Simulation summary

With HSE, we obtain for neutral O in an interstitial position in monoclinic ordered In0.375Ga0.25Al0.375P (Pm, No. 6) (32-atom supercell) a calculated widest gap near the Fermi level of 1.877 eV and a calculated gap between filled and empty levels of 1.877 eV.

With HSE, we obtain for a P atom occupying a S lattice site in orthorhombic CoRb2S2 (Ibam, No. 72) (dopant: P, 25%) (remark: not the ground state) a net spin moment of the cell of 5 μB and a largest spin moment on one atom of 2.119 μB.

Experiment gives undoped ZrBaO3 (Pm-3m) a band gap of 4.97 eV (powder, 295 K, diffuse reflectance). With r²SCAN, we obtain for an Y atom occupying a Zr lattice site in tetragonal ZrBaO3 (I4/mcm, No. 140) (sublattice concentration 1/8) a calculated widest gap near the Fermi level of 3.841 eV and a calculated gap between filled and empty levels of 0.000 eV.

With GGA-PBEsol, we obtain for SrAuAg (Pnma) (remark: without LO-TO splitting) a highest zone-center phonon frequency of 142 cm⁻¹.

Calculations on an In atom occupying a Sb lattice site in trigonal IrHf6Sb2 (P31m, No. 157) (sublattice concentration 1/6) with r²SCAN yield a substitution energy of 1.28 eV.

Calculations on rhombohedral Mo4Ti(0001) (R-3m, No. 166) (slab thickness = 4.5 Å) with optB86b-vdW (remark: doubtful: it includes the strain energy of another functional's geometry) yield a surface energy of 3.19 J/m².

With HSE, we obtain for the (100) surface of Mn4RhCo3 (I4/mmm) (8.1 Å film) a calculated band gap of 0.00 eV.

Calculations on tetragonal CuTiGeSi(100) (P4/nmm, No. 129) (slab thickness = 3.6 Å) with HSE yield a calculated band gap of 0.00 eV.

Calculations on tetragonal GaCuY2(110) (P4/mmm, No. 123) (slab thickness = 9.7 Å) with HSE (remark: doubtful: it includes the strain energy of another functional's geometry) yield a surface energy of 1.11 J/m².

With HISS, we obtain for a thin film exposing the (110) face of Ru3Ti5 (roughly 9 Å in thickness, outermost Ru sites occupied by Fe) a work function of 4.33 eV.

Calculations on O substituting for S (site 2 of 2) in MgZnS2 (Pna21) (1 in 16) with GGA-PBEsol yield a lattice constant a of 6.645 Å, a lattice constant b of 7.730 Å, a lattice constant c of 6.273 Å, a mean distance from the doped site to its 4 nearest neighbours of 2.041 Å and a change in volume per atom of -3.492 %.

With PET-OMat-S (machine-learned potential), we obtain for W3Te4 (R-3) (remark: without LO-TO splitting) a highest zone-center phonon frequency of 209 cm⁻¹.

Calculations on monoclinic Ga2Al16Rh15Ir3 (C2/m, No. 12) (two solute atoms far from each other) with PET-OMat-S (machine-learned potential) yield an interaction energy of the pair (negative for attraction) of 0.003 eV.

With SCAN, we obtain for a Bi atom occupying a Sn lattice site in tetragonal SnSi2As4 (P-42m, No. 111) (sublattice concentration 1/4) (remark: doubtful: it includes the strain energy of another functional's geometry) a substitution energy of 0.89 eV.

Calculations on hexagonal Ru17Zr (P-6m2, No. 187) (two solute atoms far from each other) with GFN1-xTB (tight binding) yield an interaction energy of the pair (negative for attraction) of -0.403 eV.

Calculations on tetragonal AgRh2Si(110) (P4/mmm, No. 123) (slab thickness = 8.1 Å) with GGA-PBEsol yield a surface energy of 1.86 J/m².

With AM05, we obtain for orthorhombic Ir7Fe5 (Cmmm, No. 65) (remark: not the ground state) a density of states within about 0.4 eV of the Fermi level of 1.262 states/eV per atom, a spin polarisation near the Fermi level of -3.45 % and a largest spin moment on one atom of 2.405 μB.

Calculations on a 2D slab of monoclinic Sn3Nb2S6Se4 (Cm, No. 8) (layer number N = 1) with MACE-MPA-0+D3(BJ) (machine-learned potential) yield a formation energy of -0.53 eV per atom.

With optB86b-vdW, we obtain for tetragonal LaSb(110) (P4/mmm, No. 123) (slab thickness = 17.5 Å) a surface energy of 0.89 J/m².

With GGA-PBEsol, we obtain for a S atom occupying a N lattice site in hexagonal W2N (P63/mmc, No. 194) (sublattice concentration 1/8) a substitution energy of 1.75 eV.

Calculations on tetragonal Zn2Rh5Ti(100) (I4/mmm, No. 139) (slab thickness = 7.8 Å) with HSE12 yield a density of states within about 0.2 eV of the Fermi level of 0.415 states/eV per atom.

Calculations on monoclinic SnRuLa3(010) (P21/m, No. 11) (slab thickness = 10.9 Å) with HSE yield a work function of 2.06 eV.

Calculations on trigonal MoSi7C8 (P3m1, No. 156) with LDA yield a density of states within about 0.4 eV of the Fermi level of 0.116 states/eV per atom.

With HSE, we obtain for a neutral Mg vacancy (site 2 of 2) in monoclinic In6Mg6Sr (C2/m, No. 12) (26-atom supercell) a density of states within about 0.4 eV of the Fermi level of 0.371 states/eV per atom.

With AM05, we obtain for a Pb atom occupying an In lattice site in rhombohedral ZnGaInO4 (R3m, No. 160) (sublattice concentration 1/4) (remark: doubtful: it includes the strain energy of another functional's geometry) a substitution energy of 2.24 eV.

Calculations on the (0001) surface of Au6GeBi2 (P-3m1) (5.8 Å film) with SCAN+rVV10 (remark: doubtful) yield a density of states within about 0.2 eV of the Fermi level of 0.356 states/eV per atom.

Calculations on Li4Si2TeSe4S (Cm) with GGA-PBEsol yield a mean electronic relative permittivity of 5.483 and a long-wavelength refractive index (mean over directions) of 2.342.

With WC, we obtain for tetragonal In4Ag(100) (I4/m, No. 87) (slab thickness = 10.3 Å) a work function of 4.03 eV.

Calculations on a Nb atom occupying a Mo lattice site in monoclinic MoZnO4 (P21/c, No. 14) (sublattice concentration 1/4) with MGGAC yield a net spin moment of the cell of 1 μB and a largest spin moment on one atom of 0.236 μB.

Calculations on a neutral Sn vacancy (next to 4 Se) in ZrSnSe2S2 (P-4) (24-atom cell, from the pure elements) with LDA (remark: doubtful: it includes the strain energy of another functional's geometry) yield a formation energy of 2.04 eV.

With r²SCAN, we obtain for a neutral Ga vacancy (next to 2 As and 2 P) in orthorhombic ordered GaP0.75As0.25 (P2221, No. 17) (32-atom supercell) a mean outward shift of the defect site's first shell of neighbours of -0.088 Å and a largest shift of a host atom of 0.188 Å.

With SevenNet-0+D3(BJ) (machine-learned potential), we obtain for monoclinic ZnRbI3(001) (C2/m, No. 12) (slab thickness = 17.5 Å) a surface energy of 0.12 J/m².